Within PET-MAD-S 1.6 (machine-learned potential), Cd$_4$MgTe$_7$Zn$_2$ [Imm2] (uniaxial strain ∥ [100]: +2%) is found to have an atomic volume of 33.2 Å^3/atom.
Ir$_5$Ni [Cmmm] (-1% isotropic strain within the (001) plane) was studied in r2SCAN, where its atomic volume equals 13.6 Å^3/atom.
Within GFN1-xTB (tight binding), ordered In$_{0.25}$Al$_{0.75}$P$_{0.25}$As$_{0.75}$ [Pmm2] is found to have an atomic volume of 22.8 Å^3/atom.
Within r2SCAN, As$_4$Ga$_7$Sb$_3$ [R3m] is found to have an atomic volume of 25.3 Å^3/atom.
HfNiSi3 [Cmmm] was studied in PET-OMat-S (machine-learned potential), where its atomic volume equals 14.9 Å^3/atom.
Within r2SCAN, Al$_2$InSb$_3$ [Imm2] is found to have an atomic volume of 31.3 Å^3/atom.
Within SevenNet-l3i5+D3(BJ) (machine-learned potential), nevskite (BiSe) (uniaxial strain ∥ [1$\bar{1}$00]: -0.75%) is found to have an atomic volume of 29.1 Å^3/atom. Measurements on unstrained BiSe (Fm-3m) find a volume of 26.87 Å³/atom (diffraction).
CdNa$_2$O$_4$Pb [P2/m] was studied in BEEF-vdW, where its atomic volume equals 13.9 Å^3/atom.
Within SOGGA, AsN$_5$Sc$_6$ [P31m] (+0.5% isotropic strain within the (0001) plane) is found to have an atomic volume of 15.4 Å^3/atom.
Li2SiO3 [Cmc21] was studied in SevenNet-0+D3(BJ) (machine-learned potential), where its atomic volume equals 9.8 Å^3/atom. In the lab, it shows a volume of 9.84 Å³/atom (diffraction).
AgIr$_2$Ru$_4$ [Imm2] (under an applied pressure of 2 GPa) was studied in r2SCAN, where its atomic volume equals 14.2 Å^3/atom.
Within PBEsol, Ga$_3$Ge$_2$ [R$\bar{3}$m] is found to have an atomic volume of 18.9 Å^3/atom.